Calculated properties

## ordered ZnSe₀.₅Te₀.₅ (space group P3m1), uniaxially strained by -3.6% along [0001]
PET-OMat-S+D3(BJ) (machine-learned potential) results
volume: 25 Å³/atom

## C₆Si₅Sn (space group R3), ε_biax = +0.8% in the (0001) plane
HSE06@PBE results
computed smallest direct gap: 3.674 eV

## In₂SSeTe (space group R3m)
PBE+D3 results
density of states within about 0.2 eV of the Fermi level: 0.261 states/eV per atom

## ordered Mg₀.₅Cd₀.₅Te (space group P3m1), at a pressure of 2 GPa
SevenNet-l3i5 (machine-learned potential) results
volume: 34 Å³/atom

## Cl₂CoF₂Fe (space group Cmmm)
DFT (LDA) results
density of states within about 0.2 eV of the Fermi level: 1.603 states/eV per atom
spin polarisation near the Fermi level: 22.54 %
largest spin moment on one atom: 3.353 μB

## Nb₂O₈SnZr (space group Pmm2)
DFT-PBE results
remark: doubtful
density of states within about 0.4 eV of the Fermi level: 0.495 states/eV per atom

## ZrS₂ (zirconium(IV) sulfide) (space group Fm3̄m)
PBE+D3(BJ) results
remark: doubtful
density of states within about 0.2 eV of the Fermi level: 0.144 states/eV per atom

## AlGa₂N₆Sc₃ (space group Cm), at a pressure of 16 GPa
DFT-PBE results
computed smallest direct gap: 2.069 eV

## ZrMg3 (space group Pm-3m), on the lattice of ZrCd3
DFT-PBE results
lowest optical phonon at the zone centre (negative if imaginary): 195.1 cm⁻¹

## Nb4VSe8 (space group P63/mmc), at 8 GPa
PET-OMat-S (machine-learned potential) results
volume: 19 Å³/atom

## CoHf₃Hg₂Y₃ (space group Amm2)
DFT-PBEsol results
density of states within about 0.2 eV of the Fermi level: 1.267 states/eV per atom

## Sr2ScS3F (space group I4mm), at 4.5 GPa
revPBE results
remark: doubtful
mean electron mass: 0.35 m_e

## Ge2Si3 (space group R3m)
GFN1-xTB (tight binding) results
mean electron mass: 0.32 m_e

## tetrataenite (FeNi), ε_biax = +3% in the (110) plane
PET-OMat-S (machine-learned potential) results
volume: 11 Å³/atom
experiment: unstrained FeNi (P4/mmm): volume = 11.49 Å³/atom (diffraction)

## Sn4Ge3C (space group P-43m)
GFN1-xTB (tight binding) results
volume: 24 Å³/atom

## Li₂O (lithia) (space group Pn3̄m)
MACE-MPA-0 (machine-learned potential) results
energy of formation: -1.6 eV/atom
experiment: Li2O (anti-CaF2 type, Fm-3m): formation enthalpy = -599.1 kJ/mol

## Sc₂SeTe₂, two-dimensional crystal, in-plane uniaxial ε = +2.4%, ⊥ shortest lattice translation
hybrid DFT (HSE06) results
computed band gap: 1.3 eV

## PS₃Ti (space group R3̄)
PBE+D3(BJ) results
lattice constant a: 5.862 Å
lattice constant c: 18.24 Å
density: 3.212 g/cm³
mean distance to the nearest neighbour: 2.145 Å
shortest distance from P to its first shell of neighbours: 2.059 Å
longest distance from P to its first shell of neighbours: 2.205 Å

## Ca3PSb (space group Pmm2), -0.75% biaxial strain in the (010) plane
DFT-PBEsol results
remark: without LO-TO splitting
top optical phonon: 273 cm-1

## CNTa₂ (space group C2/m)
DFT (r2SCAN) results
energy of formation: -0.9 eV/atom

## MnP-type nickel monosilicide, under +3% shear between [010] and [100]
DFT-PBEsol results
density of states within about 0.2 eV of the Fermi level: 0.264 states/eV per atom
energy relative to the unstrained cell: 4.694 meV/atom
shear stress: 4.224 GPa

## monoclinic B₃Ni₄, ε_biax = -3% in the (100) plane
DFT-PBE results
computed band gap: 0.0 eV

## O₁₂Ta₅ (space group C2)
DFT-PBE results
remark: without LO-TO splitting
top optical phonon: 878 cm-1

## epsilon-tungsten semicarbide, ε_biax = -1.5% in the (0001) plane
DFT-PBE results
volume: 12 Å³/atom

## B20 manganese monosilicide (space group P2₁3), ε_biax = +1% in the (001) plane
DFT-PBE results
net moment: 0.5 μB/atom
experiment: unstrained MnSi (P213): saturation moment per atom = 0.2 μB (below Curie temperature)

## In2CS (space group R3m)
HSE06+D3(BJ) results
computed smallest direct gap: 0.410 eV

## Pb4SSe3 (space group Imma)
hybrid DFT (HSE06) results
computed band gap: 0.7 eV

## HfO2 (space group Pbcn), at 6 GPa
DFT-PBE results
remark: doubtful
hole mass (harmonic mean over directions): 2.947 m_e

## C₂TaW (space group R3̄m)
LAK results
remark: doubtful: it includes the strain energy of another functional's geometry
energy of formation: -0.1 eV/atom

## Al₃B₅Sb₈ (space group Pm)
HSE06+D3(BJ) results
computed band gap: 0.0 eV

## WMoS3Se (space group P3m1)
GFN1-xTB (tight binding) results
remark: doubtful: it relaxed to a cell whose proportions differ from the given one's by over 8%
volume: 18 Å³/atom

## 1T-tin(IV) selenide (space group P3̄m1), under +3.6% shear between [11̄00] and [0001]
r2SCAN+D3(BJ) results
energy relative to the unstrained cell: 0.876 meV/atom
shear stress: 0.278 GPa